Computed values

Sr2HfZrO6 [Amm2] by MACE-MPA-0+D3(BJ) (machine-learned potential) -> volume 14 Å³ per atom
RhCuAl$_2$ [#123] by DFT-r2SCAN -> volume 13 Å³ per atom
W2MoSi6 [C222], -0.5% uniaxial strain along [001] by DFT-PBEsol -> volume 13 Å³ per atom
Ca$_2$PF [#164] by DFT-r2SCAN -> volume 23 Å³ per atom
Ti$_2$HfCN$_2$ [#156], -3% isotropic strain within the (11-20) plane by DFT-PBE -> volume 10 Å³ per atom
Pd (palladium), under 4.5 GPa by DFT-r2SCAN -> volume 15 Å³ per atom [expt.: Pd (Fm-3m) at ambient pressure: volume = 14.75 Å³/atom (diffraction)]
MnCo$_2$Pd [#99] by DFT-PBE -> volume 13 Å³ per atom
CuAlSiSe4 [I-4], +3% biaxial strain in the (001) plane by PET-OMat-S (machine-learned potential) -> volume 24 Å³ per atom
cubic zinc sulfide, +1.5% isotropic strain within the (001) plane by DFT-PBE -> volume 20 Å³ per atom [expt.: unstrained ZnS (F-43m): volume = 19.84 Å³/atom (diffraction)]
TaMo [#166], +4.5% isotropic strain within the (0001) plane by rev-vdW-DF2 -> volume 18 Å³ per atom
Ti3V2CN4 [R3m], at 3 GPa by GFN1-xTB (tight binding) -> volume 8 Å³ per atom
NbMo [#221] by DFT-PBEsol -> volume 16 Å³ per atom